SnInAg5 in P4/mmm, neutral vacant In site (Va_In), 28-atom supercell, elemental reference states
functional: r2SCAN
remark: doubtful
formation energy E_f: 1.11 eV

sillimanite (Al2SiO5), Mn replacing Al (Mn_Al) (6-fold site), 1-in-8 replacement
functional: B3PW91
calculated widest band gap in the vicinity of the Fermi level: 3.380 eV
calculated highest occupied to lowest unoccupied eigenvalue gap: 3.380 eV
total spin magnetic moment of the cell: 4 μB
max. atomic spin moment ms: 3.739 μB
measured: undoped Al2SiO5 (Pnma): band gap 9.1 eV (single crystal, XPS valence edge plus core-level electron energy loss onset)

La2RbCsO4(11-20) in P-6m2, t_film = 5.6 Å
functional: r2SCAN+D4
ionisation energy: 2.55 eV

La2TiZnBiAsO2 in I212121
functional: PBEsol
heat of formation: -1.80 eV/atom

TiRu3RhAl3 in P4mm, (110) surface, 4.2 Å film
functional: HSE06
remark: doubtful: it includes the strain energy of another functional's geometry
surface energy σ: 2.60 J/m^2

Ag4Y3Ca in P4/mmm
functional: r2SCAN
unit-cell parameter a: 5.143 Å
c lattice constant: 7.256 Å

Al6Au2Ba2Si3 in I4mm, neutral vacant Al site (Va_Al) (4-fold site), 26-atom supercell, elemental reference states
functional: PET-OMAD-S (machine-learned potential)
formation energy E_f: 0.60 eV

SrBa3Si6 in Amm2
functional: PBEsol
mean atomic volume: 25.9 Å³/atom

Cr3KO8 in P-1, neutral O self-interstitial (O_i), 36-atom supercell
functional: PBEsol
remark: doubtful: it relaxed to a cell whose proportions differ from the given one's by over 8%
total spin magnetic moment of the cell: 9 μB
max. atomic spin moment ms: 2.110 μB

ThAsS(101) in P4/nmm, t_film = 14.3 Å
functional: r2SCAN+D4
N(E) within ~0.2 eV of EF: 0.384 states/eV per atom

V2Ca3O8 in C2/m, Te replacing Ca (Te_Ca) (site 2 of 2), 1-in-12 replacement
functional: DSH
calculated widest band gap in the vicinity of the Fermi level: 3.191 eV
calculated highest occupied to lowest unoccupied eigenvalue gap: 3.191 eV
total spin magnetic moment of the cell: 2 μB
measured: undoped V2Ca3O8 (R3c): optical gap 3.55 eV (powder, UV-vis diffuse reflectance onset)

Hf2Y2N3(001) in C2/m, t_film = 16.4 Å
functional: PBEsol
calculated bandgap energy: 0.00 eV

Al3Cu2NiZr3 in P-62m
functional: HSE06
N(E) within ~0.2 eV of EF: 0.338 states/eV per atom

Sn3NiRu2Sc3 in P-62m
functional: PET-OMat-S (machine-learned potential)
heat of formation: -0.57 eV/atom

ZrS in P4/nmm, Au replacing Zr (Au_Zr), 1-in-16 replacement
functional: MACE-MPA-0 (machine-learned potential)
energy of substitution: 2.41 eV

Ni2Nb in P6_3/mmc
functional: PBEsol
heat of formation: -0.23 eV/atom

CrMnYSi2 in I-4m2, Lu replacing Y (Lu_Y), 1-in-5 replacement
functional: PBEsol
energy of substitution: 0.16 eV

MnIn2TeO8 in Cmmm
functional: PET-OMat-S (machine-learned potential)
mean atomic volume: 12.3 Å³/atom

Al5W in P6_322
functional: rVV10
N(E) within ~0.4 eV of EF: 0.197 states/eV per atom

In2Hf5, (100) slab, ~13 Å slab cut parallel to the {211} planes of the cubic parent structure
functional: r2SCAN
E_vac − EF: 3.71 eV

RuBa2NaO6(110) in Fm-3m, t_film = 11.6 Å
functional: r2SCAN
E_vac − EF: 4.71 eV

Ba3As2Bi in P-62m
functional: PET-OMAD-S (machine-learned potential)
c44: 15.85 GPa
polycrystalline Poisson's ratio ν (Hill average): 0.298
longitudinal acoustic velocity (polycrystalline average): 2.961 km/s
S-wave velocity of the polycrystalline material: 1.588 km/s
Debye characteristic temperature from elastic data: 157.1 K

SnZr6Mg in P-6m2, In replacing Sn (In_Sn), 1-in-6 replacement
functional: r2SCAN
unit-cell parameter a: 6.330 Å
c lattice constant: 5.172 Å
⟨d⟩ from the doped site to its 12 NNs: 3.161 Å
change in cell volume per atom: 0.096 %

AuRbSeS2(100) in C2/c, t_film = 9.1 Å
functional: PBEsol
remark: doubtful: the cells may differ in a second way, such as a distortion that only some of them made, so their differences needn't come from the stated change
ionisation energy: 4.67 eV

AgPd2Zr(110) in P4/mmm, t_film = 7.3 Å
functional: PBEsol
E_vac − EF: 4.44 eV

Pt3NiCo2Si6 in Pm
functional: PET-OMat-S (machine-learned potential)
Hill shear modulus: 66.70 GPa
Young's modulus E in the Hill approximation: 178.8 GPa
maximum phonon frequency at Γ (simulation cell): 426.6 cm-1
alloy formation enthalpy from the P21/m parent compounds CoNi2Si3 and CoPt2Si3: 11.27 meV per atom
polycrystalline Poisson's ratio ν (Hill average): 0.340
longitudinal acoustic velocity (polycrystalline average): 5.297 km/s

In3Ga6As8Te in R3m, far pair
functional: r2SCAN+rVV10
calculated widest band gap in the vicinity of the Fermi level: 0.392 eV
calculated highest occupied to lowest unoccupied eigenvalue gap: 0.000 eV

ULi2Br6 in C2/m
functional: PBEsol
unit-cell parameter a: 6.949 Å
b-axis length: 11.68 Å
c lattice constant: 6.845 Å
theoretical density: 4.681 g cm⁻³
mean distance to the closest neighbouring atom: 2.682 Å
conventional unit cell angle β: 110.9 deg

SnAu2(101) in I4/mmm, t_film = 10.2 Å
functional: LDA
remark: doubtful
E_vac − EF: 4.51 eV

Fe7Ir in I4/mmm, neutral Ir vacancy, 32-atom cell
functional: r2SCAN
mean outward displacement of first-shell atoms from the defect site: -0.137 Å
greatest distance moved by any host atom: 0.137 Å

AlIn3P3As in Cm
functional: HSE06
calculated widest band gap in the vicinity of the Fermi level: 1.676 eV
calculated highest occupied to lowest unoccupied eigenvalue gap: 1.676 eV

Li2SnF6 in P42/mnm, neutral H interstitial, 36-atom cell, from the pure elements
functional: SG4
remark: doubtful: it includes the strain energy of another functional's geometry
formation energy E_f: 1.68 eV